First-principles data

SevenNet-l3i5 (machine-learned potential) predicts that Hg2Sn2AsSb3 (P1) has a volume per atom of 34.5 Å^3/atom.
DFT-PBEsol gives Ni2Co3Ir (No. 38) a volume per atom of 11.2 Å^3/atom.
DFT-r2SCAN predicts that In7Te10 (No. 155) (at p = 3 GPa) has a volume per atom of 33.6 Å^3/atom. Experimentally, In7Te10 (R32) at ambient pressure has a volume of 35.52 Å³/atom (diffraction).
DFT-r2SCAN gives Cr3Te4 (No. 148) a volume per atom of 23.1 Å^3/atom.
PET-MAD-S 1.6 (machine-learned potential) predicts that MoSr3O6 (No. 12) has a volume per atom of 14.8 Å^3/atom.
DFT-r2SCAN predicts that Cu2PtMn (No. 139) (parallel spins) has a volume per atom of 13.3 Å^3/atom.
PET-OMAD-S (machine-learned potential) predicts that Zn4S2SeTe (No. 6) (-1.6% (001) biaxial strain) has a volume per atom of 21.7 Å^3/atom.
BLYP+D3 predicts that MgCs2GeS4 (No. 121) has a volume per atom of 31.0 Å^3/atom.
DFT-HSE06 predicts that Al3Co6Y2B (No. 187) (ε_[0001] = -3%, uniaxial) (remark: doubtful) has a volume per atom of 14.6 Å^3/atom.
CHGNet 0.3.0 (machine-learned potential) gives CrB-type ScSi (Cmcm) (at 4 GPa) a volume per atom of 17.4 Å^3/atom.
DFT-r2SCAN predicts that Ag2CdSnTeS2Se (Cm) (+2.4% uniaxial strain along [010]) has a volume per atom of 27.7 Å^3/atom.
DFT-r2SCAN predicts that NiNbSi3 (No. 65) has a volume per atom of 14.2 Å^3/atom.